Computed values

Formula & Symmetry & System & Theory & Remark & Result & expt. \\
\hline
trigonal niobium subcarbide & P-3m1 & +2.4% biaxial strain in the (0001) plane & PBEsol & - & average volume per atom 14 Å³/atom & - \\
Au3Cu3Bi2 & Amm2 & - & PET-OMAD-S (machine-learned potential) & - & Hill-averaged shear modulus G_H 14.57 GPa; VRH-averaged elastic modulus E 41.76 GPa & - \\
orthorhombic GeSi3O8 & Immm & - & PBEsol & - & electron effective mass 0.42 m_0 & - \\
BaHfO2 & R3m & - & MACE-MPA-0 (machine-learned potential) & without LO-TO splitting & highest Γ-point phonon frequency 569 cm⁻¹ & - \\
cubic FePd & Pm-3m & on the lattice of CoFe & PBEsol & - & density of electronic states g(E) within roughly 0.2 eV on either side of the Fermi level 1.317 states/eV per atom; mean Fermi velocity ⟨v_F⟩ 3.138 10⁵ m/s; degree of spin polarisation around E_F -74.63 %; highest spin moment of any atom 2.693 Bohr magnetons & unstrained FePd (CuAu type, P4/mmm): ordered moment 2.9 μB (for Fe, ordered state) \\
L12-ordered PtFe3 & - & - & PBE & - & calculated density 11.55 g/cm³; mean NN distance 2.642 Å; lattice parameter a 3.736 Å; average Pt-site bond length (12 nearest neighbors) 2.642 Å & a = 3.727 Å (Cu3Au type (L1_2)) \\
cubic perovskite HgCsF3 & Pm-3m & - & SCAN & - & average volume per atom 19 Å³/atom & volume 19.09 Å³/atom (diffraction) \\
2H-barium manganite & P63/mmc & -2% biaxial strain in the (10-10) plane & SevenNet-0 (machine-learned potential) & not the ground state & average volume per atom 14 Å³/atom & unstrained BaMnO3 (P63/mmc): volume 13.54 Å³/atom (diffraction) \\
trigonal W3K2O9 & P-3m1 & -0.5% uniaxial strain along [11-20] & PBEsol & - & theoretical band-gap energy 0.0 eV & - \\
monoclinic Co2NiAs2Cl2 & Cm & - & PBEsol & - & density of electronic states g(E) within roughly 0.4 eV on either side of the Fermi level 0.526 states/eV per atom & - \\
Hf3SiO8 & Immm & -2.25% biaxial strain in the (100) plane & PET-OMat-S (machine-learned potential) & - & average volume per atom 11 Å³/atom & - \\
tetragonal CuSr2O2I2 & I4/mmm & -0.8% uniaxial strain along [110] & PBE+D3(BJ) & doubtful & density of electronic states g(E) within roughly 0.2 eV on either side of the Fermi level 0.146 states/eV per atom & - \\